According to PET-OMat-S (machine-learned potential), monoclinic C3Si7 in Cm (+1.6% biaxial strain in the (001) plane) has a volume of 14 Å³/atom.

At the r2SCAN level, tetragonal PbCdSTe in I-4m2 shows a volume of 28 Å³/atom.

At the SevenNet-0 (machine-learned potential) level, tetragonal Sc2OS2 in P4/nmm (+1.2% biaxial strain in the (001) plane) shows a volume of 18 Å³/atom.

At the r2SCAN level, monoclinic ZrTi3O8 in Pm (+2.4% uniaxial strain along [010]) shows a volume of 12 Å³/atom.

At the PBEsol level, triclinic Cd4Hf3SnO12 in P-1 (+3% uniaxial strain along [001]) shows a volume of 12 Å³/atom.

At the PET-OMat-S (machine-learned potential) level, ZrMoSi in I4/mmm shows a volume of 17 Å³/atom.

At the r2SCAN+D3(BJ) level, triclinic C18H10Te4 in P-1 (at 1.5 GPa) shows a volume of 12 Å³/atom.

At the PBEsol level, orthorhombic LaInZnTe3 in Cmcm shows a volume of 32 Å³/atom.

At the MACE-MPA-0 (machine-learned potential) level, orthorhombic Al8AsPS4 in Amm2 shows a volume of 21 Å³/atom.

At the r2SCAN level, monoclinic La2Y2PtCu3 in Cm shows a volume of 23 Å³/atom.

At the PET-MAD-S 1.6+D3(BJ) (machine-learned potential) level, tetragonal CaCu2O2 in I41/amd shows a volume of 13 Å³/atom.

According to rigid-ion Morse (force field), Sr2CaTi3O9 in Pm has a volume of 12 Å³/atom.

According to PBEsol, tetragonal NaNbWO6 in P-421m (+0.5% biaxial strain in the (001) plane) has a volume of 12 Å³/atom.

According to MACE-MPA-0 (machine-learned potential), tetragonal Ba2TiRuO6 in P4/mmm has a volume of 13 Å³/atom.

According to r2SCAN, Ta2Co in I4/mcm (+2% biaxial strain in the (110) plane) has a volume of 16 Å³/atom. As measured, unstrained Ta2Co (I4/mcm) has a volume of 15.49 Å³/atom (diffraction).

According to PET-OMat-S+D3(BJ) (machine-learned potential), triclinic C12H12Cl4N2Pt in P-1 has a volume of 11 Å³/atom. As measured, it has a volume of 11.68 Å³/atom (173 K, diffraction).